Simulation summary

rev-vdW-DF2 predicts that Li2MgTl (Fm-3m) has a formation energy of -0.21 eV atom⁻¹.

DFT-HSE06 gives Zn3MgO4 (Pmm2) (+1.6% uniaxial strain along [100], other dimensions held) a calculated band gap of 2.81 eV. Measurements on Zn3MgO4 (alloy, P63mc) find a band gap of 3.83 eV (film, optical absorption).

MACE-MPA-0+D3(BJ) (machine-learned potential) predicts that orthorhombic Sb2Se3 (Pnma) (-2.25% biaxial strain in the (100) plane, other dimensions held) has a ΔE vs. the undeformed cell of 6.715 meV/atom and a mean biaxial stress (tension positive) of -1.848 GPa.

rev-vdW-DF2 predicts that GaB3N2P2 (Pmm2) has a lattice constant a of 3.044 Å, a length of lattice vector b of 6.820 Å, a c lattice constant of 5.362 Å, a D_calc of 2.866 g/cm3 and an average distance from each atom to its closest neighbor of 1.619 Å.

PET-OMat-S (machine-learned potential) gives RhCoRu (I4mm) a modulus of rigidity (Hill average) of 144.1 GPa, a polycrystalline Young's modulus (Hill) of 353.8 GPa, an elastic stiffness coefficient c11 of 427.4 GPa, an elastic stiffness coefficient c12 of 54.30 GPa, an elastic stiffness coefficient c13 of 158.2 GPa and an elastic stiffness coefficient c33 of 349.6 GPa.

DFT-PBEsol predicts that CuW (R-3m) has a D_calc of 14.74 g/cm3, an average distance from each atom to its closest neighbor of 2.678 Å, a lattice constant a of 2.678 Å, a c lattice constant of 13.46 Å and an avg. NN distance at the W site (12 neighbors) of 2.701 Å.

DFT-PBEsol gives SnZrBa2O6 (P4/mmm) (+1% biaxial strain in the (001) plane) a lowest optical-branch frequency at the BZ center (negative for an imaginary mode) of 82.70 1/cm.

GFN1-xTB (tight binding) gives Ga2Al2AsP3 (Fmm2) (+1% uniaxial strain along [010]) a ΔE vs. the undeformed cell of 0.644 meV/atom and a σ_uniaxial (tensile > 0) of 0.889 GPa.

DFT-PBE predicts that GaScN2 (R-3m) has a compression modulus of 201 GPa.

PET-MAD-S 1.6 (machine-learned potential) gives HfSi5N8 (I-4) a lowest optical-branch frequency at the BZ center (negative for an imaginary mode) of 98.08 1/cm.

DFT-r2SCAN predicts that a sheet of GeSe (+1% biaxial strain in its plane) has a ΔE vs. the undeformed cell of 1.247 meV/atom and a mean normal membrane stress (tension positive) of 0.484 N/m.

PET-OMAD-S (machine-learned potential) predicts that ScCuCs2Br6 (P4/mmm) has a modulus of rigidity (Hill average) of 12.16 GPa, a polycrystalline Young's modulus (Hill) of 30.44 GPa, an elastic stiffness coefficient c11 of 58.17 GPa, an elastic stiffness coefficient c12 of 17.50 GPa, an elastic stiffness coefficient c13 of 12.43 GPa and an elastic stiffness coefficient c33 of 17.39 GPa.